DFT results

When Be2ZnCdTe4 in Pm, monoclinic is calculated with MACE-MPA-0 (machine-learned potential), the lowest optical phonon frequency at Γ (imaginary shown as negative) is 39.53 cm⁻¹. When Hf2Zr2O in P-3m1, trigonal is calculated with SevenNet-l3i5 (machine-learned potential) (remark: without LO-TO splitting), the highest phonon wavenumber at q = 0 (without LO–TO splitting) is 608 cm⁻¹. We ran DFT-r2SCAN on CoTe2 in Pa-3 and found that its density of states within about 0.4 eV of the Fermi energy is 0.678 states/eV per atom. We ran PET-OMAD-S (machine-learned potential) on SrMgAu2Ge2 in P-3m1, trigonal and found that its stiffness matrix element C44 is 24.14 GPa, its ν_VRH is 0.310, its longitudinal sound speed in the polycrystalline material is 3.574 km s⁻¹, its shear sound speed (polycrystalline) is 1.875 km s⁻¹ and its θ_D from elastic constants is 228.0 K. When ordered Cd0.5Hg0.5Te in R3m, rhombohedral is calculated with B1WC, the calculated bandgap energy is 0.41 eV. We ran DFT-r2SCAN on half-Heusler HfPtPb in F-43m and found that its D_calc is 14.52 g/cm3, its avg. NN distance r_NN is 2.783 Å, its cell parameter a is 6.428 Å and its avg. NN distance at the Pt site (8 neighbors) is 2.783 Å. When SrPdAuSi2 in I-4m2, tetragonal (+1.2% [110] uniaxial strain) is calculated with vdW-DF2, the density of states within about 0.2 eV of the Fermi energy is 0.469 states/eV per atom, the ΔE vs. the undeformed cell is 0.321 meV/atom and the uniaxial stress (tension positive) is 0.417 GPa. When titanium orthosilicate in I4_1md, tetragonal is calculated with MACE-MPA-0 (machine-learned potential), the Hill-averaged shear modulus G_H is 140.8 GPa, the E_Hill is 354.3 GPa, the stiffness matrix element C11 is 465.9 GPa, the stiffness matrix element C12 is 33.36 GPa, the stiffness matrix element C13 is 173.9 GPa and the stiffness matrix element C33 is 565.5 GPa. We ran DFT-HSE06 on β-moly disilicide in P6_222, hexagonal ([1-100]–[0001] shear strain: +1.8%) and found that its calculated smallest direct gap is 1.113 eV, its ΔE vs. the undeformed cell is 2.193 meV/atom and its shear stress component is 2.963 GPa. When palladium diantimonide in Pnnm, orthorhombic (+1.2% [010] uniaxial strain) is calculated with PET-OMAD-S (machine-learned potential), the volume is 23.5 A^3/atom. When unstrained PdSb2 (Pa-3) is measured, the volume is 22.45 Å³/atom (diffraction). We ran RS-DDH on h-BN in P63/mmc (-1.5% uniaxial strain along [1-100]) and found that its calculated smallest direct gap is 6.837 eV. In experiments on BN (hexagonal (h-BN), P63/mmc), the smallest direct gap is 6.45 eV (film, doped, 300 K, photocurrent excitation spectroscopy). We ran DFT (LDA) on Li2HfI6 in P-31m and found that its bulk modulus B_0 is 20 GPa. We ran PET-MAD-S 1.6 (machine-learned potential) on MgBeZnTe3 in P3m1, trigonal and found that its volume is 28.1 A^3/atom. When Ni7Ge in Fm-3m, cubic ((001) plane strained biaxially by +3.6%) is calculated with DFT-HSE06 (remark: doubtful; without LO-TO splitting), the highest phonon wavenumber at q = 0 (without LO–TO splitting) is 295 cm⁻¹. We ran DFT-HSE06 on MgAgPdAu in Pmmm, orthorhombic and found that its lowest optical phonon frequency at Γ (imaginary shown as negative) is 99.45 cm⁻¹. When CdGaAlSe3Te in P1, triclinic (cell parameters taken from CdInAlSe3Te) is calculated with evGW0@r2SCAN, the calculated smallest direct gap is 2.794 eV. We ran PET-OMAD-S+D3(BJ) (machine-learned potential) on Ag2GaBSe4 in I-4, tetragonal and found that its volume is 20.7 A^3/atom. We ran DFT-HSE06 on HfAu5 in P-62m, hexagonal and found that its calculated bandgap energy is 0.00 eV. When Sc4In3N7 in Immm is calculated with DFT-PBEsol, the Hill-averaged shear modulus G_H is 119.8 GPa, the E_Hill is 298.8 GPa, the ν_VRH is 0.247, the longitudinal sound speed in the polycrystalline material is 7.536 km s⁻¹ and the shear sound speed (polycrystalline) is 4.368 km s⁻¹. When WAl in Cmcm is calculated with mBEEF, the density of states within about 0.2 eV of the Fermi energy is 0.582 states/eV per atom and the ⟨v_F⟩ is 4.110 10⁵ m/s. We ran DFT-PBEsol on calcite CaCO3 in R-3c (at 7.5 GPa) and found that its Hill-averaged shear modulus G_H is 34.20 GPa, its E_Hill is 93.30 GPa, its stiffness matrix element C11 is 206.1 GPa, its stiffness matrix element C12 is 103.3 GPa and its stiffness matrix element C13 is 95.27 GPa. In experiments on CaCO3 (calcite, R-3c) at ambient pressure, the shear modulus is 32 GPa, the Young's modulus is 84 GPa (polycrystal, quasi-isotropic average), the C11 is 144.5 GPa (single crystal, 298 K), the C12 is 53.9 GPa and the C13 is 53.5 GPa. We ran rVV10 on PbBrI in P2_1/m, monoclinic and found that its volume is 39.8 A^3/atom. We ran DFT-HSE06 on ordered InAs0.8Sb0.2 in R3m, rhombohedral (pressurized to 1 GPa) and found that its calculated bandgap energy is 0.00 eV. We ran r2SCAN+rVV10 on Cd3As2O8 in P-1 and found that its electron band mass is 0.31 m_e.